Calculated properties

DFT-PBEsol gives the (10-11) surface of BaSr4 [R-3m] (10.9 Å film) a work function of 2.44 eV.

DFT-PBEsol predicts that the (10-10) surface plane of FePd (iron palladium) [R-3m] (3.9 Å thick) has a work function of 4.68 eV.

DFT-PBE predicts that the (0001) surface plane of AuAg2 [P-3m1] (14.5 Å thick) has a work function of 4.57 eV.

DFT-PBEsol gives the (101) surface plane of Ta2Si (ditantalum silicide) [I4/mcm] (9.7 Å thick) a work function of 4.08 eV.

DFT (LDA) gives the (11-20) surface plane of Y3C2Br [P-3m1] (3.6 Å thick) a work function of 2.47 eV.

DFT-PBE gives a (110) thin film of NiZn (thickness ≈ 12 Å, Ag substituted for the outermost Zn) a work function of 4.66 eV.

DFT (LDA) gives the (110) surface of HfTi3 [P4/mmm] (4.2 Å film) a work function of 3.59 eV.

DFT (LDA) predicts that the (100) surface plane of Pd4S (tetrapalladium sulfide) [P-421c] (10.1 Å thick) has a work function of 5.18 eV.

r2SCAN+D3(BJ) gives a two-dimensional (2D) nanosheet of NbWS2Se2 [Cm] (1-layer) (remark: doubtful) a work function of 5.55 eV.

vdW-DF-cx predicts that the (11-20) surface plane of HfZrN2 [P-6m2] (7.9 Å thick) has a work function of 3.31 eV.

DFT-PBE gives the (001) surface of Ti3CN2 [Immm] (18.0 Å film) a work function of 2.91 eV.

PW91 predicts that the (100) surface of Co2GeSi [P21] (9.1 Å film) has a work function of 4.42 eV.

DFT (LDA) predicts that the (110) surface plane of body-centered cubic molybdenum (11.2 Å thick) has a work function of 4.43 eV. In experiments on it, the work function is 4.95 eV ((110) face).

DFT-PBEsol predicts that the (110) surface of NiCuAl2 [P4/mmm] (4.1 Å film) has a work function of 4.77 eV.

MS2 predicts that a (001) thin film of TaSi2 (tantalum disilicide) (thickness ≈ 8 Å, Ge substituted for the outermost Si) has a work function of 4.17 eV.

DFT-r2SCAN gives the (010) surface plane of HfCoNiSi2 [C2/m] (7.4 Å thick) a work function of 4.70 eV.

DFT-PBE gives the (100) surface plane of NaMnP [P4/nmm] (3.8 Å thick) a work function of 2.95 eV.

PBE+rVV10L gives a sheet of TaAsBr [R3m] (4 layers) (remark: doubtful) a work function of 3.91 eV.

DFT-PBEsol predicts that the (010) surface plane of ZrP2 (zirconium diphosphide) [Pnma] (7.0 Å thick) has a work function of 4.48 eV.

DFT-PBEsol gives the (001) surface plane of BiSb (bismuth antimonide) [P2/m] (19.2 Å thick) a work function of 4.22 eV.

DFT-PBE predicts that the (001) surface plane of BaSi (barium monosilicide) [Cmcm] (6.2 Å thick) has a work function of 2.65 eV.

DFT (LDA) predicts that the (110) surface of Sc2ZnPb [P4/mmm] (4.9 Å film) has a work function of 4.17 eV.

rev-vdW-DF2 predicts that the (110) surface of TiNbSi4 [F222] (6.3 Å film) has a work function of 4.48 eV.

DFT-r2SCAN predicts that the (11-20) surface plane of Nb4C2PS [P-6m2] (6.6 Å thick) has a work function of 4.10 eV.

DFT-PBE predicts that the (0001) surface plane of Fe3Co2 [R-3m] (12.3 Å thick) has a work function of 4.39 eV.

DFT-PBEsol predicts that the (110) surface plane of TiCo [Pm-3m] (12.5 Å thick) has a work function of 4.19 eV.

DFT-PBE predicts that the (0001) surface of β-MoSi2 [P6222] (8.8 Å film) has a work function of 4.16 eV. Experiment gives MoSi2 (I4/mmm) a work function of 4.5 eV (approximate mid-value of reported values).

DFT-r2SCAN gives the (001) surface of PdSe2 [Pa-3] (9.4 Å film) a work function of 4.96 eV. In experiments on PdSe2 (puckered pentagonal layered, Pbca), the work function is 4.88 eV (film, 20 layers, Kelvin probe force microscopy).

DFT-r2SCAN predicts that the (100) surface plane of FeB2 (iron diboride) [Pnma] (9.6 Å thick) has a work function of 5.22 eV.

PBE+D3(BJ) predicts that the (100) surface plane of LaCu2Sn2 [P4/nmm] (4.5 Å thick) has a work function of 4.00 eV.

DFT-PBEsol predicts that a (110) thin film of Cu (copper) (thickness ≈ 10 Å, Fe substituted for the outermost Cu) has a work function of 4.04 eV.

DFT (LDA) gives the (001) surface plane of Zr (zirconium) [Fm-3m] (4.5 Å thick) a work function of 4.21 eV. In experiments on Zr (P63/mmc), the work function is 4.05 eV (thermionic).